Calculations on YBiSe2 [P4/mmm, No. 123] with DFT (PBEsol) yield a ρ_calc of 7.307 g cm⁻³, a mean NN distance of 2.943 Å, an average nearest-neighbor distance around Bi (CN = 6) of 2.959 Å and an average nearest-neighbor distance around Y (CN = 6) of 2.959 Å.

With RPBE+D3, we obtain for a (010)-oriented Na3AlGeSe surface [Ima2, No. 46] (20.6 Å thick) an electron affinity of 1.98 eV.

With PW91, we obtain for the (100) surface of GaAlAs2 [Pmn21] (8.1 Å film) an electron affinity of 3.86 eV.

With DFT (PBEsol), we obtain for a (100) film of CdAl2 (about 7 Å thick ({110} on the underlying cubic axes), with Mg for the outermost Cd) a mean NN distance of 2.796 Å, a thickness between the outermost atoms of 5.874 Å and a distance from a substituent to the closest unsubstituted atom of the slab of 2.937 Å.

With r2SCAN meta-GGA, we obtain for the (11-20) surface of MgZr [R-3m] (6.1 Å film) a calculated band gap Eg of 0.00 eV.

Calculations on a sheet of B2PN with DFT (PBE) yield a cell parameter a of 2.864 Å, a mean NN distance of 1.564 Å, a thickness between the outermost atoms of 0.000 Å, an average nearest-neighbor distance around N (CN = 3) of 1.524 Å and an average nearest-neighbor distance around P (CN = 3) of 1.810 Å.

Calculations on a (11-20)-oriented SrZn2Sb2 surface [P-3m1, No. 164] (9.0 Å thick) with r2SCAN meta-GGA yield an electron affinity of 2.94 eV.

With PW91, we obtain for a (0001)-oriented β-silicon nitride surface [P6_3/m, No. 176] (5.9 Å thick) an ionization potential (IP) of 6.22 eV.

Calculations on a 2D sheet of β-H2CdO2 (number of layers: 3) with DFT-LDA yield an electron affinity of 2.47 eV.

Calculations on the (010) surface of Pd2Pt4Ge3 [Amm2] (17.4 Å film) with DFT-LDA yield a density of states within about 0.2 eV of the Fermi energy of 0.273 states/eV per atom.

With DFT-LDA, we obtain for a Cd(Al) center in a sheet of aluminum monosulfide (on 1 of 18 sublattice sites) (remark: doubtful) an ionization potential (IP) of 6.04 eV.

Calculations on 1T-tin disulfide with DFT-LDA (remark: doubtful: it includes the strain energy of another functional's geometry) yield an E_form of -0.51 eV/atom. Measurements on SnS2 (P-3m1) find a formation enthalpy of -167 kJ/mol (298 K).

With DFT (PBEsol), we obtain for a (010)-oriented ZrTiSi4 surface [Amm2, No. 38] (7.2 Å thick) an E_vac − EF of 4.40 eV.

Calculations on a Se(Br) center in LiCrPBr [P3m1, No. 156] (on 1 of 9 sublattice sites) with PET-OMat-S (machine-learned potential) yield an energy of substitution of 0.35 eV.

With DFT (PBE), we obtain for a S(N) center in gallium nitride (on 1 of 18 sublattice sites) a cell parameter a of 3.265 Å, a lattice parameter c of 5.336 Å, an average distance from the dopant site to its 4 nearest neighbors of 2.302 Å and a lattice volume change on a per-atom basis of 4.458 %.

Calculations on the (111) surface of PdAl2 [Fm-3m] (13.7 Å film) with DFT (PBE) yield a specific surface energy of 1.10 J m-2.

With DFT (PBEsol), we obtain for ScInAlGaO6 [R3, No. 146] a me* of 0.33 m_0.

Calculations on the (10-10) surface of wurtzite CdS [P63mc] (10.9 Å film) with PET-MAD-S 1.6 (machine-learned potential) yield a specific surface energy of 0.41 J m-2.

Calculations on the (11-20) surface of ScTe2Sb3Se [R3m] (8.3 Å film) with r2SCAN+D3(BJ)-ATM (remark: doubtful: it includes the strain energy of another functional's geometry) yield a specific surface energy of -0.02 J m-2.

With revPBE, we obtain for the (10-10) surface of wurtzite AlAs [P63mc] (14.0 Å film) (remark: doubtful: it includes the strain energy of another functional's geometry) a specific surface energy of 0.60 J m-2.

Calculations on zirconium silicon telluride [P4/nmm, No. 129] with PET-MAD-S 1.6 (machine-learned potential) (remark: doubtful: it relaxed to a cell whose proportions differ from the given one's by over 8%) yield a mean atomic volume of 23.3 A^3/atom. As measured, it has a volume of 21.66 Å³/atom (295 K, diffraction).

Calculations on an O(i)^{0} center in ε-dititanium nitride [P4_2/mnm, No. 136] (24 atoms per supercell) with DFT-LDA yield a density of states within about 0.4 eV of the Fermi energy of 0.481 states/eV per atom.

With r2SCAN+rVV10, we obtain for a (110)-oriented HfTiGe2Si2 surface [F222, No. 22] (10.7 Å thick) a specific surface energy of 2.16 J m-2.

With DFT (PBE), we obtain for a (110)-oriented AuCd-type MoIr surface (5.9 Å thick) a density of states within about 0.2 eV of the Fermi energy of 1.048 states/eV per atom.